In2Ga2P3As in Cm, lead dopant on an indium site (next to 4 P), site fraction 1/8 by DFT-PBEsol -> ΔE_sub 1.48 eV
OsGa2 in Fddd, neutral osmium vacancy, 36-atom host supercell, Ga-rich regime by AM05 (remark: doubtful: it includes the strain energy of another functional's geometry) -> defect formation energy 1.25 eV
(010) WInO4 surface in Cmmm, 7.0 Å thick film by DFT-PBEsol -> average DOS within approximately ±0.2 eV of the Fermi level 0.622 states/eV per atom
Ti10Ge3Si3 in Amm2, Sb substituting for Si (site 2 of 2), 1 in 6 by DFT (LDA) -> average DOS within approximately ±0.4 eV of the Fermi level 0.777 states/eV per atom
(110) ScNiAl4 surface in P2_1/m, 3.8 Å thick film by DFT-r2SCAN (remark: doubtful) -> average DOS within approximately ±0.2 eV of the Fermi level 0.622 states/eV per atom
SrMg7Al5 in Cm, neutral magnesium antisite on the aluminum site (12-fold site), periodic cell with 26 atoms by optPBE-vdW -> average DOS within approximately ±0.4 eV of the Fermi level 0.391 states/eV per atom
AlOCl in Pca2_1, nanosheet, 1L nanosheet by r2SCAN+rVV10 -> electron effective mass 0.51 m0
Mg2CuAlSe4 in I-42m, iron dopant on a magnesium site, site fraction 1/8 by DFT-r2SCAN -> a 5.742 Å, length of lattice vector c 11.47 Å, mean distance between the dopant and its 4 nearest neighbours 2.469 Å, relative change in volume per atom -0.844 %
Mn2GeI6 in P-31m by LDA+U (remark: not the ground state) -> hole effective mass mh* harmonically averaged over directions 1.515 m0, maximum spin magnetic moment on a single atom 4.540 μ_B
ordered Mg0.5Zn0.5O in I-42d, neutral magnesium vacancy, 32-atom supercell at +0.75% (001) epitaxial strain by DD-RSH-CAM -> net spin magnetic moment per cell 2 μ_B, maximum spin magnetic moment on a single atom 0.486 μ_B
CuAu-type NbIr, gallium dopant on a niobium site, site fraction 1/16 by DFT-PBEsol -> ΔE_sub 0.29 eV
ZrCuGa in Imm2, neutral zirconium vacancy (site 2 of 2), periodic cell with 24 atoms by DFT-r2SCAN -> average DOS within approximately ±0.4 eV of the Fermi level 0.614 states/eV per atom
NiIn2 in Fddd by AM05 (remark: doubtful: it includes the strain energy of another functional's geometry) -> formation energy per atom -0.12 eV/atom
TaIr, film, in (101) orientation,, ~11 Å thick ({210} of the parent cubic lattice), outermost Ir replaced by Pd by DFT-r2SCAN -> theoretical bandgap 0.00 eV
AlGeTe3 in P-31m, nanosheet, layer count 2 by HSE06+D3 -> E_vac − E_CBM 3.82 eV
CaMnF6 in C2/m, (010) surface, 8.6 Å film by vdW-DF-cx (remark: doubtful: it includes the strain energy of another functional's geometry) -> surface formation energy 0.72 J m-2
(11-20) HgZnSSe surface in R3m, 8.1 Å thick film by DFT-HSE06 -> theoretical bandgap 2.09 eV
TaNbAgS4, neutral niobium vacancy in a sheet, periodic cell with 28 atoms by DFT-HSE06 -> average DOS within approximately ±0.4 eV of the Fermi level 0.389 states/eV per atom
GaAl3N2As2 in P3m1 by DFT-r2SCAN -> a 3.556 Å, length of lattice vector c 11.86 Å
TiS3 in P2_1/m, iridium dopant on a titanium site, site fraction 1/8 by optB88-vdW -> net spin magnetic moment per cell 0.982 μ_B, maximum spin magnetic moment on a single atom 0.224 μ_B
Ca2Zn4Ga3Si in P-4m2 by DFT-PBEsol -> average DOS within approximately ±0.4 eV of the Fermi level 0.303 states/eV per atom
YCoGe2 in Cmcm, (001) surface, 8.2 Å film by SevenNet-l3i5 (machine-learned potential) -> surface formation energy 0.97 J m-2
ordered GaP0.625As0.375 in P1, sulfur dopant on an arsenic site (site 3 of 3), site fraction 1/6 by vdW-DF-C09 (remark: doubtful: it includes the strain energy of another functional's geometry) -> ΔE_sub 0.05 eV
ScPd6PbGe in P-6 by HISS -> average DOS within approximately ±0.4 eV of the Fermi level 0.204 states/eV per atom, mixing enthalpy with respect to P-62m ScPd6Ge2 and P-62m ScPd6Pb2 12.77 meV per atom
AgAlO2 in I-42d by AM05 -> theoretical largest gap near EF 0.695 eV, theoretical highest occupied to lowest unoccupied eigenvalue gap 0.695 eV; vs observed: AgAlO2 (Pna21): band gap = 2.83 eV
Au2Al, film, in (110) orientation,, approximately 8 Å thick by DFT-HSE06 (remark: doubtful) -> workfunction 4.64 eV
K3AuSn4 in Pmmn, neutral tin vacancy (site 2 of 2), periodic cell with 32 atoms by DFT-HSE06 -> theoretical highest occupied to lowest unoccupied eigenvalue gap 0.000 eV, maximum spin magnetic moment on a single atom 0.000 μ_B
MgAg2SnSe4 in I-4, Pb substituting for Ag (site 2 of 2), 1 in 8 by DFT-PBEsol -> ΔE_sub 0.39 eV
Pt3Si in C2/m, aluminum dopant on a silicon site, site fraction 1/8 by DFT-PBEsol -> ΔE_sub -0.54 eV
(010) PtNiCu3 surface in Imm2, 3.5 Å thick film by r2SCAN+rVV10 -> average DOS within approximately ±0.2 eV of the Fermi level 0.666 states/eV per atom, spin polarization ratio near the Fermi energy -44.23 %, maximum spin magnetic moment on a single atom 0.805 μ_B
TiSbSe4, nanosheet by DFT-PBEsol -> workfunction 5.55 eV
GeSi3C3Sn in P1, neutral interstitial tin, periodic cell with 32 atoms by DFT-HSE06 -> average DOS within approximately ±0.4 eV of the Fermi level 0.091 states/eV per atom